HgO$_{56}$P$_{16}$Si$_7$ (P$\bar{3}$, No. 147)
functional: HSE06 hybrid DFT
calculated band-gap energy: 1.92 eV

NaNdS$_2$ (R$\bar{3}$m, No. 166)
functional: r2SCAN meta-GGA
ε$_∞$ (r2SCAN): 4.98

O$_{12}$Pb$_3$Ti$_4$ (R$\bar{3}$, No. 148)
functional: GGA-PBEsol
density ρ: 6.47 g/cm³
energy relative to the most stable decomposition products: 29 meV/atom

HfO$_4$Sn (Pmmm, No. 47)
functional: r2SCAN meta-GGA
ε$_∞$ (r2SCAN): 4.25

PbZn31Te32 (Pm)
functional: r²SCAN+rVV10
volume per atom: 28.5 Å3/atom

C$_4$CsIn (P6/mmm, No. 191)
functional: r2SCAN meta-GGA
E$_{form}$: -0.12 eV atom⁻¹

CNTaZn(11$\bar{2}$0) (P3m1, No. 156)
functional: r2SCAN meta-GGA
surface energy per unit area: 1.88 J/m²

As$_2$Sn$_2$Sr (R$\bar{3}$m, No. 166)
functional: r²SCAN+rVV10
volume per atom: 27.5 Å3/atom
lab value: volume 27.27 Å³/atom (diffraction)

B$_4$HfPbTa$_2$W (Immm, No. 71)
functional: r2SCAN meta-GGA
density ρ: 13.41 g/cm³
energy relative to the most stable decomposition products: 136 meV/atom
cohesive energy (E$_{coh}$): 7.05 eV atom⁻¹
DOS at the Fermi level: 0.25 per eV per atom

AlSi$_5$Ti$_3$(133) (Cmcm, No. 63)
functional: r2SCAN meta-GGA
electron work function: 4.33 eV

MgFe2O4 (R-3m)
functional: r²SCAN+U+rVV10
calculated band-gap energy: 2.13 eV

Nb3Ni2Si (Cmcm), (112) surface, no spin
functional: r2SCAN meta-GGA
electron work function: 4.18 eV

CsNi$_{25}$Sn$_5$Te$_{10}$ (P4/m, No. 83)
functional: r²SCAN+rVV10
incompressibility: 23 GPa

Si$_2$Ta$_3$(211) (I$\bar{4}$2m, No. 121)
functional: r2SCAN meta-GGA
surface energy per unit area: 2.29 J/m²

N$_8$Si$_5$Ti (Pm, No. 6)
functional: HSE06 hybrid DFT
E$_{form}$: -1.17 eV atom⁻¹

Al$_2$S$_4$Sr (Cccm, No. 66)
functional: HSE06 hybrid DFT
calculated band-gap energy: 5.00 eV